Calculated properties

- Nb4IrCu3 in P4/mmm: MACE-MPA-0 (machine-learned potential) atomic volume 15.3 Å^3/atom
- germanium: DFT (r2SCAN) atomic volume 22.9 Å^3/atom [experimental value: volume 22.63 Å³/atom (diffraction)]
- Bi$_{2}$BAlO$_{6}$ in No. 123: CHGNet 0.3.0 (machine-learned potential) atomic volume 10.2 Å^3/atom
- Cd3Zn3C2Te2 in Cmm2: PET-OMAD-S (machine-learned potential) atomic volume 19.5 Å^3/atom
- SnSi5Ge6 in P3m1: PET-OMat-S (machine-learned potential) atomic volume 23.1 Å^3/atom
- In$_{6}$P$_{5}$Sb in No. 8, -0.5% axial strain in the [100] direction: PET-OMAD-S (machine-learned potential) atomic volume 26.7 Å^3/atom
- CuPt-type In$_{0.5}$Ga$_{0.5}$P: PET-OMat-S (machine-learned potential) atomic volume 23.6 Å^3/atom
- TiHfCN in No. 123, -1% (001) biaxial strain: DFT (PBE) atomic volume 11.0 Å^3/atom
- AuCu3-type YSn$_{3}$ in No. 221: DFT (PBEsol) atomic volume 25.0 Å^3/atom
- ordered SnSe$_{0.5}$Te$_{1.5}$ in No. 156: r2SCAN+rVV10 atomic volume 30.4 Å^3/atom
- dicalcium nitride in No. 166: DFT-LDA atomic volume 22.3 Å^3/atom [experimental value: volume 24.02 Å³/atom (298 K, diffraction)]
- Zr$_{2}$CN in No. 166, +1% (0001) biaxial strain: DFT (PBE) atomic volume 12.8 Å^3/atom
- cubic spinel germanium(IV) nitride: SCAN atomic volume 9.9 Å^3/atom
- SrZr$_{3}$O$_{6}$ in No. 123: DFT (PBEsol) atomic volume 13.7 Å^3/atom
- In$_{2}$GaN$_{2}$As in No. 156, +1% axial strain in the [0001] direction: DFT (PBE) atomic volume 18.4 Å^3/atom
- Ga3Al2As5 in R3m: r2SCAN+D4 atomic volume 22.6 Å^3/atom